Calculated properties

[r2SCAN+rVV10] Sr5In2As6 [Pbam]: volume per atom = 28 A^3/atom
[DFT (r2SCAN)] Ca2La5Y [I4/mmm]: average Bader charge of Ca = 0.83 e, average Bader charge of La = -0.39 e, average Bader charge of Y = 0.27 e
[DFT (r2SCAN)] Ni2RhGe [P4/mmm]: Ni 3d PDOS at E_F (states/eV/Ni atom) = 0.50, Rh 4d PDOS at E_F (states/eV/Rh atom) = 0.60, Ge 4s PDOS at E_F (states/eV/Ge atom) = 0.12, Ge 4p PDOS at E_F (states/eV/Ge atom) = 0.080
[DFT (r2SCAN)] RbAu(SO4)2 [C2/m]: volume per atom = 15 A^3/atom; vs measured: RbAu(SO4)2 (P-1): volume = 14.54 Å³/atom (diffraction)
[r2SCAN+rVV10] La6RhSb2 [P-62m]: average Bader volume of La = 27.9 Å3, average Bader volume of Rh = 31.1 Å3, average Bader volume of Sb = 39.8 Å3
[hybrid DFT (HSE06)] Na5CuO2(OH)2 [Pnma]: calculated VBM–CBM gap = 3.3 eV
[r2SCAN+rVV10] Cs2TiBr4Cl2 [C2/m]: effective mass of electrons along the crystallographic b axis = 2.0 m_e, electron effective mass m_e* at 9° from c = 9.9 m_e, m_e* (9° from a*) = 14 m_e
[DFT (r2SCAN)] NiRuAl2 [P4/mmm]: reflectance at 450 nm = 40 %, reflectance at 550 nm = 43 %, reflectance at 633 nm = 52 %, reflectance at 650 nm = 53 %